aluminum vanadium molybdenum oxide (Al2V3Mo7O18) (#1) by r²SCAN+U => enthalpy of formation -2.3 eV/atom
ThSnOS2 (P4/nmm) by HSE06 hybrid DFT => calculated minimum vertical gap between the valence and conduction bands 1.43 eV
Nd2Zn4Ga2As7 (P-3m1) by r2SCAN meta-GGA => enthalpy of formation -0.7 eV/atom
BaSb2O4 (#60) by r²SCAN+rVV10 => atomic volume 17 Å3/atom
half-Heusler GdPdBi by DFT (PBE) => total magnetic moment per atom 0.0 μB/atom
lead(II) chloride (PbCl2) (#189) by r²SCAN+rVV10 => enthalpy of formation -1.4 eV/atom; vs measured: PbCl2 (Pnma): formation enthalpy -1.24 eV/atom (standard enthalpy quoted from a thermochemical table)
LiAlCrVO7 (#5) by r2SCAN meta-GGA (remark: the magnetic order is undecided) => total magnetic moment per atom 0.1 μB/atom
silver indium telluride (AgIn5Te8) (#111) by HSE06 hybrid DFT => calculated minimum vertical gap between the valence and conduction bands 1.10 eV; vs measured: AgIn5Te8 (alloy, I-42m): band gap 0.99 eV (UV-vis absorption)
cesium hafnium telluride (Cs2HfTe3) (#63) by DFT (PBE) => calculated density 4.91 g cm⁻³, crystal binding energy relative to isolated atoms 3.55 eV/atom
Au3IBr (#63) by r²SCAN+D4 => calculated density 9.32 g cm⁻³
ordered Na0.5Li0.5AlTe2 (#79) by HSEsol => total magnetic moment per atom 0.0 μB/atom
manganese copper phosphide (MnCuP) (#62) by HSE06 hybrid DFT => enthalpy of formation -0.4 eV/atom
Rb-Au-In compound RbAu4In6 (#187) by r2SCAN meta-GGA => calculated density 9.99 g cm⁻³, energy relative to competing phases 3 meV/atom, crystal binding energy relative to isolated atoms 2.95 eV/atom, DOS at EF 0.32 per eV per atom
ThCr2Si2-type BaPd2As2 by BEEF-vdW => atomic volume 22 Å3/atom
La3Mg2SbO9 (#165) by HSE06 hybrid DFT => calculated band gap Eg 5.5 eV
Ti-Ta-Ru compound Ti3Ta5Ru8 (#221) by DFT (PBE) => calculated density 12.45 g cm⁻³, energy relative to competing phases 9 meV/atom, crystal binding energy relative to isolated atoms 7.38 eV/atom, DOS at EF 1.17 per eV per atom
NbVO3(OH) (#9) by r²SCAN+rVV10 => largest local moment 1.89 μ_B, absolute spin polarisation at the Fermi level 100 %, magnetic energy difference ΔE = E_other − EFM (lowest-energy other order) 4 meV per magnetic atom
rubidium silver oxide (RbAgO2) (#63) by r²SCAN+rVV10 => shear elastic modulus 14 GPa, Young's modulus E 38 GPa
CdScRe3N6 (R3) by DFT (PBE) => calculated density 10.39 g cm⁻³, energy relative to competing phases 206 meV/atom, crystal binding energy relative to isolated atoms 5.62 eV/atom, DOS at EF 0.27 per eV per atom
ordered AuI0.5Br0.5 (#109) by r²SCAN+rVV10 => atomic volume 31 Å3/atom
cesium vanadium fluoride (CsVF4) (#59) by r²SCAN+U (remark: the magnetic order is undecided) => total magnetic moment per atom 0.0 μB/atom
tantalum nickel silicide (Ta2NiSi2) (#71) by r2SCAN meta-GGA => calculated density 11.37 g cm⁻³, energy relative to competing phases -37 meV/atom, crystal binding energy relative to isolated atoms 6.68 eV/atom, DOS at EF 0.20 per eV per atom
yttrium cobalt silicide (YCo2Si) (#166) by DFT (PBE) => bulk modulus K 110 GPa
CuSc3SiS7 (#173) by r²SCANh => calculated minimum vertical gap between the valence and conduction bands 2.51 eV, calculated density 3.42 g cm⁻³, energy relative to competing phases 96 meV/atom
uranium platinum gallium silicide (UPt2GaSi) (#129) by r2SCAN meta-GGA => calculated density 13.40 g cm⁻³, energy relative to competing phases -10 meV/atom, crystal binding energy relative to isolated atoms 5.77 eV/atom, DOS at EF 0.85 per eV per atom
rubidium manganese chloride (Rb2MnCl5) (#123) by r²SCAN linear response, mean field => mean-field T_N from linear-response exchange constants 227 K
cobalt manganese fluoride (CoMnF4) (#10) by r²SCAN+U => calculated density 4.29 g cm⁻³, energy relative to competing phases 32 meV/atom
CaBePF (#129) by diffusion Monte Carlo on cohesion (with LDA's fixed nodes) => DMC atomization energy per atom 4.39 eV/atom
thallium lanthanum chloride (TlLa2Cl7) (#1) by HSE06 hybrid DFT => enthalpy of formation -2.3 eV/atom
HfPd3 (P63/mmc) by DFT (PBE) => enthalpy of formation -0.8 eV/atom
Y-Pt-Bi compound Y2Pt2Bi (#127) by DFT (PBE) => total magnetic moment per atom 0.0 μB/atom
barium yttrium silver sulfide (Ba2YAg5S6) (#12) by HSE06 hybrid DFT => calculated band gap Eg 2.2 eV